Computed values

When CaB6 in Pm-3m, #221 is calculated with r²SCAN, the volume is 10.1 Å³/atom. As measured, CaB6 (Pm-3m) has a volume of 10.17 Å³/atom (diffraction).

When O1-NiO2 is calculated with r2SCAN+D3(BJ), the volume is 9.7 Å³/atom.

When Ti4NbMo3Fe4 in P2/m, #10 (at p = 4 GPa) is calculated with PET-MAD-S 1.6 (machine-learned potential), the volume is 14.2 Å³/atom.

We ran vdW-DF on ordered GaAs0.4Sb0.6 in R3m, #160 and found that its volume is 29.7 Å³/atom.

We ran GGA-PBEsol on Au2InGa4 in C2/m, #12 and found that its volume is 19.5 Å³/atom.

When CsCl-type AlFe is calculated with PET-OMat-S (machine-learned potential), the volume is 11.9 Å³/atom. As measured, AlFe (Pm-3m) has a volume of 12.32 Å³/atom (diffraction).

When C7H5Sb in Pc, #7 is calculated with r2SCAN+D3(BJ), the volume is 13.0 Å³/atom.

When KAgGe2H6 in Pm, #6 is calculated with PET-OMat-S (machine-learned potential), the volume is 18.8 Å³/atom.

When ordered BaCl1.5Br0.5 in P-3m1, #164 is calculated with r²SCAN, the volume is 29.9 Å³/atom.

We ran GGA-PBEsol on MgSnCl6 in P312, #149 and found that its volume is 22.8 Å³/atom.

When Fe7GaN2 in P4/mmm, #123 is calculated with SCAN (remark: doubtful), the volume is 10.9 Å³/atom.

When C2H2N4O12 in P21/c (-2.4% biaxial strain in the (010) plane) is calculated with rVV10, the volume is 10.9 Å³/atom. Measurements on unstrained C2H2N4O12 (P21/c) find a volume of 11.43 Å³/atom (173 K, diffraction).

When TaNb2VN4 in Pmm2 (+2% biaxial strain in the (001) plane) is calculated with PET-OMAD-S+D3(BJ) (machine-learned potential), the volume is 10.2 Å³/atom.

When Ba3NaTa4Ir4 in I4mm, #107 is calculated with SG4, the volume is 25.5 Å³/atom.

When WIr2Co in Ama2, #40 is calculated with HSE12s (remark: doubtful), the volume is 13.9 Å³/atom.

We ran r²SCAN on ordered Hf0.75Zr0.25PdGe in Pm, #6 and found that its volume is 16.9 Å³/atom.

When UCo4Sn in F-43m (+1% uniaxial strain along [111]) is calculated with HISS, the volume is 13.3 Å³/atom.

We ran r²SCAN on Sr2NiTeO6 in Immm (spins parallel) and found that its volume is 12.4 Å³/atom. In experiments on Sr2NiTeO6 (C2/m), the volume is 12.34 Å³/atom (diffraction).

We ran PET-MAD-S 1.6 (machine-learned potential) on ordered Mg0.75Hg0.25TiN2 in P1, #1 and found that its volume is 12.9 Å³/atom.

When CaCuBi in P6_3mc, #186 is calculated with SOGGA, the volume is 22.7 Å³/atom.

We ran GGA-PBEsol on VAu in P4/mmm and found that its volume is 14.8 Å³/atom.

When ordered In0.3Ga0.1Al0.6As0.6Sb0.4 in C2, #5 is calculated with GGA-PBEsol, the volume is 26.9 Å³/atom.

We ran GGA-PBEsol on TiWPt2Si2 in P2_1/m, #11 and found that its volume is 14.4 Å³/atom.

When Hf2GaN in R-3m, #166 is calculated with MACE-MPA-0 (machine-learned potential), the volume is 15.5 Å³/atom.